Calculated properties

Compound, Symmetry, System, observed, Theory, Remark, Result
sillimanite (Al2SiO5), Pnma, -, "a = 7.675, b = 5.775, c = 7.486 Å (diffraction, on the paper's own axes)", r2SCAN meta-GGA, -, lattice constant a 7.670 Å; lattice constant b 5.768 Å; lattice constant c 7.497 Å
ordered PtS0.75Se0.75Te0.5, Pm, -, -, DFT (PBEsol), -, lattice constant a 5.064 Å; lattice constant b 3.749 Å; lattice constant c 12.97 Å; density 9.230 g/cm³; mean distance to the nearest neighbour 2.468 Å; β of the conventional cell 90.55 °
CoF3(10-10), R-3c, 7.4 Å thick film, -, PBE+U, not the ground state; doubtful: it includes the strain energy of another functional's geometry, surface energy 0.07 J/m2
ordered BiSbSe1.5Te1.5, Cm, "2D slab, 1 ML", -, HSE06@PBE, -, calculated smallest direct gap 1.454 eV
Sb2SeSI2, Pmc2_1, -, -, DFT (PBEsol), -, calculated band gap 1.24 eV
Sn2GaAgO6, R3, "neutral Sn_i defect, 40-atom cell, chemical potentials of the pure elements", -, DFT (PBE), -, formation energy 3.47 eV
BiAgOCl2, Cmcm, -, -, DFT-LDA, "doubtful: differences from other cells or methods may come from unequal k-meshes, smearings or other settings", hole mass (harmonic mean over directions) 1.404 m_e
WSSe, P-3m1, "sheet, 4 layers", -, PBE+D3(BJ), -, electron affinity 4.31 eV
Zr6CN5, P2/m, "neutral N_i defect, 24-atom cell, chemical potentials of the pure elements", -, DFT (PBEsol), -, formation energy 2.54 eV
defect chalcopyrite In2HgTe4, I-4, "neutral H_i defect, 35-atom cell, chemical potentials of the pure elements", -, r2SCAN meta-GGA, doubtful: it includes the strain energy of another functional's geometry, formation energy 1.72 eV
Nb2Ta2CN2, F222, -, -, DFT (PBEsol), -, density of states within about 0.4 eV of the Fermi level 0.437 states/eV per atom
NbTiSi4(110), F222, 8.3 Å thick film, -, MACE-MPA-0 (machine-learned potential), -, surface energy 2.32 J/m2
B2 AlNi, Pm-3m, -, -, DFT (PBEsol), -, density of states within about 0.4 eV of the Fermi level 0.448 states/eV per atom
ordered W0.5Mo0.5N, P3m1, "neutral V_N defect (site 3 of 4), 32-atom cell, chemical potentials of the pure elements", -, DFT (PBE), -, formation energy 1.09 eV
1T-TaSe2, P-3m1, -, -, MACE-MPA-0 (machine-learned potential), doubtful: it includes the strain energy of another functional's geometry, formation energy -0.78 eV/atom
ordered Al0.25Ga0.75P0.5As0.5, R3m, -, -, r²SCAN+rVV10, doubtful: the cell and its end members may not have kept one structure, energy of mixing from Al2PAs and Ga2PAs in the R3m structure 5.838 meV/atom
ordered Ta0.5Nb0.5C(110), P4/mmm, 8.9 Å thick film, -, r2SCAN meta-GGA, doubtful, density of states within about 0.2 eV of the Fermi level 0.388 states/eV per atom
RhB, P6_3/mmc, "C_B defect, substituted fraction x = 1/16", -, DFT (PBE), -, density of states within about 0.4 eV of the Fermi level 0.155 states/eV per atom
Pb3Si2C3, P3m1, "sheet, 1 layer", -, WC, doubtful, work function 4.03 eV
AlCuPBr, R3m, "2D slab, thickness of 4 layers", -, DFT-LDA, doubtful, work function 4.55 eV
SnBaS2, -, "film, in (010) orientation,, ~12 Å thick, outermost Ba replaced by Pb", -, DFT (PBEsol), -, electron affinity 3.27 eV
ordered W0.5Mo0.5, Cmmm, -, -, DFT (PBE), -, volume 15.9 Å³/atom
GaAl3As4, Pm, "neutral Al vacancy (site 3 of 6), 32-atom cell", -, r2SCAN meta-GGA, "doubtful: the moment doesn't fit the electron count, so bands are partly filled on this k-mesh", net spin moment of the cell 1.111 μB; largest spin moment on one atom 0.219 μB
zinc-blende AlAs(110), -, 22.3 Å thick film, "AlAs (zincblende, F-43m): electron affinity 3.5 eV (298 K)", HSE06@PBE, -, electron affinity 4.09 eV
SnZrS2TeSe, -, 2D slab, -, revPBE, -, formation energy -0.81 eV/atom
Zr2CN(11-20), R-3m, 8.2 Å thick film, -, PET-MAD-S 1.6 (machine-learned potential), -, surface energy 3.23 J/m2
MoW2N3, P-6m2, "neutral B_i defect, +2% biaxial strain in the (0001) plane, 24-atom supercell", -, DFT-LDA, -, density of states within about 0.4 eV of the Fermi level 0.395 states/eV per atom
Bi2MnCa(100), P4/nmm, 6.8 Å thick film, -, r2SCAN meta-GGA, not the ground state; doubtful: it includes the strain energy of another functional's geometry, surface energy 0.76 J/m2
Ga2CS, P3m1, "neutral Ga vacancy (4-fold site), under +2% of biaxial strain in the (0001) plane (on the ordered crystal's own axes), 36-atom cell", -, rSCAN, "doubtful: the moment doesn't fit the electron count, so bands are partly filled on this k-mesh", net spin moment of the cell 2 μB; largest spin moment on one atom 0.352 μB
BiSb3Se3Te3, Pm, -, -, PBE+D3(BJ), -, lattice constant a 7.226 Å; lattice constant b 4.177 Å; lattice constant c 9.994 Å; density 6.768 g/cm³; mean distance to the nearest neighbour 2.930 Å; β of the conventional cell 103.8 °
NiCoSi2(110), Pmm2, 6.5 Å thick film, -, r²SCAN+rVV10, doubtful, work function 4.99 eV
AlPN2, C2/m, "2D slab, thickness of 2 layers", -, rev-vdW-DF2, -, ionization potential 5.95 eV